HSEsol gives the (11-20) surface of SnSi3 (P3m1) (8.0 Å film, hydrogen-capped) an electron affinity of 3.02 eV.
DFT (PBEsol) gives a cobalt(111) slab (#225) (t$_{film}$ = 16.1 Å) a work function of 5.17 eV. Measurements on Co (fcc, Fm-3m) find a work function of 5 eV.
DFT-LDA gives chromium sulfur bromide (#59) a formation energy of -0.97 eV per atom.
DFT (PBEsol) predicts that LiAg$_2$Ga (#225) has a lattice constant a of 6.252 Å, a density of 7.949 g/cm³, a mean distance to the nearest neighbour of 2.707 Å and a shortest distance between two atoms of 2.707 Å.
DFT (PBE) predicts that Bi substituting for Ge (4-fold site) in Ge2Si7C3 (Cm) (1 in 6) (remark: doubtful) has a substitution energy of 2.03 eV.
DFT (PBE) predicts that zinc-blende aluminum arsenide has a volume of 23.6 Å³ per atom. Measurements on it find a volume of 22.67 Å³/atom (diffraction).
r2SCAN meta-GGA predicts that the (110) surface of chalcopyrite AgGaS2 (I-42d) (6.0 Å film) has a mean distance to the nearest neighbour of 2.283 Å, a distance between the film's outermost nuclei of 4.864 Å and a shortest distance between two atoms of 2.161 Å.
PW91 predicts that the (11-20) surface of MnFe3 (P-6m2) (3.7 Å film) (remark: doubtful) has a density of states within about 0.2 eV of the Fermi level of 1.671 states/eV per atom.
DFT (PBEsol) predicts that a neutral vacancy on the Ta sublattice in TaAsP (#12) (supercell size: 36 atoms) has a density of states within about 0.4 eV of the Fermi level of 0.262 states/eV per atom.
DFT (PBE) predicts that a substitutional Ge impurity at the C site in NbCrAlC (#186) (substituted fraction x = 1/8) (remark: doubtful: it includes the strain energy of another functional's geometry) has a substitution energy of 2.88 eV.
r2SCAN meta-GGA predicts that a neutral Zn-on-Sb antisite (site 2 of 3) in La2NiZnSb4 (P-4m2) (32-atom cell) (remark: doubtful) has a density of states within about 0.4 eV of the Fermi level of 0.343 states/eV per atom.
r2SCAN meta-GGA predicts that a rock-salt titanium mononitride(001) slab (#225) (t$_{film}$ = 12.6 Å) has a work function of 2.75 eV. Experimentally, TiN (Fm-3m) has a work function of 4.7 eV.
r2SCAN meta-GGA gives ZnIn$_2$Te$_3$Se (#8) (remark: doubtful) an electron effective mass of 0.13 electron masses.
r2SCAN meta-GGA predicts that a substitutional N impurity at the O site (next to 1 W) in tetragonal tungstic oxide (#130) (8.33% N doping) (remark: doubtful) has a lattice constant c of 7.918 Å and a mean distance from the doped site to its nearest neighbour of 1.808 Å.
PBE+D3(BJ) gives a sheet of SnMoS4 (Cm) (1 layer) a cleavage energy of 0.47 J/m².
DFT (PBEsol) predicts that a ZrTiN(100) slab (#31) (t$_{film}$ = 7.8 Å) (remark: doubtful: it includes the strain energy of another functional's geometry) has a surface energy of 2.55 J/m².
DFT-LDA predicts that an Al$_2$Ru(110) slab (#225) (t$_{film}$ = 8.2 Å) has a surface energy of 1.77 J/m².
DFT (PBE) gives FeCoNi (Imm2) a lattice constant a of 2.474 Å, a lattice constant b of 3.577 Å, a lattice constant c of 7.574 Å, a density of 8.596 g/cm³, a mean distance to the nearest neighbour of 2.474 Å and a shortest distance between two atoms of 2.474 Å.
DFT-LDA predicts that a PdNiGeSi(010) slab (#26) (t$_{film}$ = 11.8 Å) has a mean distance to the nearest neighbour of 2.332 Å, a distance between the film's outermost nuclei of 10.46 Å and a shortest distance between two atoms of 2.300 Å.
DFT (PBE) gives Sc$_5$InN$_6$ (#65) a lattice constant a of 4.551 Å, a lattice constant b of 13.67 Å, a lattice constant c of 4.551 Å, a density of 4.968 g/cm³, a mean distance to the nearest neighbour of 2.244 Å and a shortest distance between two atoms of 2.193 Å.
DFT (PBE) predicts that a substitutional Ag impurity at the Pt site (next to 2 Co, 2 Pt and 6 Si) in CoPt$_2$NiSi$_4$ (#6) (12.5% Ag-doped, at a (001) biaxial strain of +0.5% (ordered structure's axes)) has a lattice constant a of 5.400 Å, a lattice constant b of 3.445 Å, a lattice constant c of 5.902 Å, a mean distance from the doped site to its 10 nearest neighbours of 2.677 Å and a change in volume per atom of 0.381 %.
HSE06@PBE gives a neutral Ge-on-Te antisite defect in SnGe$_3$TeSe$_3$ (#6) (supercell size: 32 atoms) a calculated widest gap near the Fermi level of 0.388 eV and a calculated gap between filled and empty levels of 0.099 eV.
r2SCAN meta-GGA predicts that a substitutional As impurity at the S site (site 4 of 5) in Ba$_4$Se$_3$S$_5$ (#1) (substituted fraction x = 1/15) has a lattice constant a of 4.843 Å, a lattice constant b of 9.283 Å, a lattice constant c of 9.608 Å, a mean distance from the doped site to its nearest neighbour of 2.368 Å and a change in volume per atom of 0.565 %.
DFT (PBE) gives Zr$_4$Co$_4$BiSb$_3$ (#215) a hole mass (harmonic mean over directions) of 1.344 m_e, a shear modulus (Hill average) of 74.10 GPa, a Young's modulus (Hill average) of 187.1 GPa, a highest zone-centre vibration of the computed cell of 249.8 cm⁻¹, an energy of mixing from ZrCoBi and ZrCoSb in the F-43m structure of 2.702 meV/atom and a Poisson's ratio (Hill average) of 0.263.